First-principles data

crystal, space group, system, theory, remark, result, measured
Lu2TiO5, Ama2, -, HSE06, -, "theoretical smallest direct band-gap energy E_g,dir 4.95 eV", -
La3MgN, No. 221, -, r²SCAN, -, bulk modulus K 58 GPa, -
SnS2, Fd-3m, (100) surface, r²SCAN, -, surface energy per unit area 0.39 J/m2, -
Li3TiIn4, No. 123, -, r2SCAN with the coupling to phonons, -, "Sommerfeld coefficient γ (r2SCAN, SOC-corrected where applicable) 12.55 mJ/(mol K²)", -
La2Ag3Zn, No. 8, -, r²SCAN, -, E_f -0.33 eV/atom, -
Nb-1212 (Sr2GdCu2NbO8), No. 140, -, "PBEsol+U, on the structure from r2SCAN+U", -, electronic contribution to the dielectric constant 6.50, -
BaMo2O4(PO4)2, No. 14, -, Boltzmann equation in r2SCAN, -, "fractional contribution of intermode tunnelling to κ_ph at T = 300 K from the phonon Boltzmann equation in r2SCAN 13.73 %; κ_L,max/κ_L,min at 300 K (r2SCAN, BTE) 1.95; 300 K lattice thermal conductivity (LTC) in the lowest-κ direction from r2SCAN Boltzmann transport calculations 1.66 W/mK; mean phonon Γ/ω at 300 K (r2SCAN BTE) 1.93 %; avg. lattice thermal conductivity (LTC) at 300 K with the r2SCAN meta-GGA 2.24 W/mK", -
Ag2Ga2SeS3, No. 5, -, perturbation theory (r2SCAN), -, AMSET input high-frequency relative permittivity 6.6, -
melilite-type Er2Be2SiO7, -, -, r2SCANh, without LO-TO splitting, ω_max(Γ) 1046 cm-1, -
Sr3Al3N5, P-1, -, r²SCAN, -, atomic volume 14.7 A^3/atom, -
Sn3O4, P42/mbc, -, HSE06, -, theoretical energy gap 2.36 eV, Sn3O4 (phase not stated): optical gap 2.73 eV (microwave-hydrothermal flower-like microspheres)
DyPSe4, P-1, -, HSE06, 4f levels left out, "theoretical smallest direct band-gap energy E_g,dir 2.43 eV; theoretical fundamental gap including spin–orbit effects 2.30 eV", -
ScNi4Zn, No. 216, -, r²SCAN, -, D_calc 7.67 g/cm^3; energy relative to competing phases -32 meV atom⁻¹; cohesive energy 4.38 eV/atom; density of states at the Fermi level 0.59 per eV per atom, -
Ca2Co4Ge3P, No. 99, -, r2SCAN+rVV10, -, theoretical energy gap 0.00 eV, -
Ba3ThS7, No. 44, -, r2SCAN+rVV10, -, "r2SCAN phonon thermal conductivity in the a direction at 300 K from Boltzmann transport theory 3.29 W/mK; κ_lat,b (300 K, BTE, r2SCAN) 2.91 W/mK; c-axis lattice thermal conductivity at 300 K from the Boltzmann transport equation with r2SCAN 2.18 W/mK; MFP below which phonons contribute 50% of κ_lat at 300 K (r²SCAN, BTE) 43.0 nm; κ_L (avg., isotopically pure, 300 K, r2SCAN-BTE) 2.80 W/mK; Γ_4ph/Γ_total of heat-carrying phonons at 300 K (r2SCAN, BTE) 6.1 %", -
SbSe2, No. 12, -, "a thermal average over PBEsol's bands (fitted to HSE06's, with spin-orbit coupling)", -, HSE06 hole conductivity mass m*_cond 0.297 m0, -
pyrochlore Y2V2O7, -, -, r2SCAN+U, -, atomic volume 11.4 A^3/atom, -
(10-17) Ac2Ga2Te surface, No. 166, -, r2SCAN+D4, -, surface energy per unit area 1.05 J/m2, -
Ca9Bi3N2, P-3m1, -, r²SCAN, -, total magnetic moment per atom 0.00 μB/atom, -
LuB2C2, No. 127, -, r²SCAN, -, atomic volume 9.7 A^3/atom, volume 9.76 Å³/atom (diffraction)
Li3BiO4, No. 13, -, HSE06, -, "theoretical smallest direct band-gap energy E_g,dir 3.30 eV", -
MgSn2O5, No. 63, -, r²SCAN, -, D_calc 5.46 g/cm^3; energy relative to competing phases 57 meV atom⁻¹; cohesive energy 4.90 eV/atom, -
ZnAl2GeN4, I-42m, -, Boltzmann equation in r2SCAN, -, "fractional contribution of intermode tunnelling to κ_ph at T = 300 K from the phonon Boltzmann equation in r2SCAN 0.23 %; κ_L,max/κ_L,min at 300 K (r2SCAN, BTE) 1.11; 300 K lattice thermal conductivity (LTC) in the lowest-κ direction from r2SCAN Boltzmann transport calculations 73.56 W/mK; mean phonon Γ/ω at 300 K (r2SCAN BTE) 0.43 %; avg. lattice thermal conductivity (LTC) at 300 K with the r2SCAN meta-GGA 79.04 W/mK", -
ordered Mg0.75Cd0.25Se, No. 215, "gap: HSE06, wavelength: 589, thickness: 500", "r2SCAN+rVV10 with independent particles and HSE06's gap, at 589 nm", -, refractive index at 589 nm (for photon energies below the direct gap) 2.28; birefringence Δn at 589 nm for a photon energy below the direct gap 0.000, -
(01-18) Y3Rh4Hg surface, No. 166, -, PBEsol, -, work function φ 3.75 eV, -
LaCrO4Cl, No. 12, -, r2SCAN+U, -, theoretical energy gap 2.01 eV, -
LiGe3SbTe5, R3m, -, Boltzmann equation in r2SCAN+rVV10, -, "fractional contribution of intermode tunnelling to κ_ph at T = 300 K from the phonon Boltzmann equation in r2SCAN 24.08 %; κ_L,max/κ_L,min at 300 K (r2SCAN, BTE) 2.63; 300 K lattice thermal conductivity (LTC) in the lowest-κ direction from r2SCAN Boltzmann transport calculations 0.48 W/mK; mean phonon Γ/ω at 300 K (r2SCAN BTE) 5.69 %; direction-averaged lattice thermal conductivity κ_L at 300 K from dispersion-corrected r2SCAN 0.997 W/mK", -
Cu4O3, No. 141, -, r2SCAN+U, -, atomic volume 11.9 A^3/atom, volume 12.09 Å³/atom (diffraction)
BaBi2, P21/m, -, r2SCAN+rVV10, -, bulk modulus K 32 GPa, -
CuCrO2, R-3m, -, r2SCAN+U, -, E_f -1.76 eV/atom, "formation enthalpy -670.8 kJ/mol, or -1.738 eV/atom (delafossite 3R, powder, 298 K, third-law analysis of literature emf data with measured heat capacity)"
Sc6GeTe5, No. 12, -, r2SCAN+rVV10, -, total magnetic moment per atom 0.00 μB/atom, -
AgCu2SbS4, No. 121, temperature: 300, Boltzmann equation in the hybrid HSE06, -, "average lattice thermal conductivity at 300 K from the Boltzmann transport equation (HSE06) 1.78 W/mK; lattice contribution to the thermal conductivity at 300 K, minimized over direction (Boltzmann equation, HSE06 hybrid functional) 1.69 W/mK; ratio of κ_L along the most conductive direction to that along the least conductive at 300 K (Boltzmann transport, HSE06) 1.07; HSE06-BTE average phonon linewidth normalized by frequency at 300 K 4.06 %; HSE06 BTE fraction of phonon thermal conductivity arising from intermode tunneling at 300 K 6.77 %", -